DFT results

formula, space group, system, theory, remark, calculated band gap [eV], measured
Nb2VN3, Immm, -, revPBE, -, 0.00, -
CsGeI3, Pm-3m, on the lattice of CsSnI3, vdW-DF, -, 1.17, "unstrained CsGeI3 (R3m): band gap = 1.51 eV (20 K, band-edge photoluminescence peak)"
Sn2Ge3Si3, Pm, "+2.4% biaxial strain parallel to (001), zero out-of-plane strain", hybrid DFT (HSE06), "doubtful: the step to a band edge, which was taken from another method's bands, may not hold here", 0.00, -
MoWS2Se2, P-6m2, -, PBE+D3(BJ), -, 0.83, "MoWS2Se2 (alloy, P63/mmc): optical gap = 1.74 eV (nanostructure, UV-Vis absorbance)"
Li2TaVO6, R-3, -, revTPSS, -, 1.45, -
alpha-vanadia, -, (001) in-plane biaxial strain of -3.6%, MS2, -, 2.25, unstrained V2O5 (Pmmn): band gap = 2.2 eV
Ca2OsH6, Fm-3m, -, hybrid DFT (HSE06), -, 4.06, -
PbSnSe2, R3m, -, HSE06@PBE, -, 0.47, -
Ni2Al5, I4/mmm, +2.4% uniaxial strain along [110], DFT (LDA), -, 0.00, -
Cd5HgS5Se, P3m1, at 0.5 gigapascals, PBEsol0, -, 1.91, -
PdAuAgIn, F-43m, (111) in-plane biaxial strain of -1.5%, DFT (LDA), -, 0.00, -
W4S3Se5, P3m1, +1.5% uniaxial strain along [0001], GFN1-xTB (tight binding), -, 1.44, -
InGaAlP3, P3m1, -, B3LYP, -, 2.36, -
GeBi2Te4, -, sheet, HSE06@PBE, -, 0.82, -
Ca3AsSb, Pm-3m, -, r2SCAN+rVV10, -, 0.96, -
SnCdO2, P4mm, -, HSE06@PBE, -, 1.13, -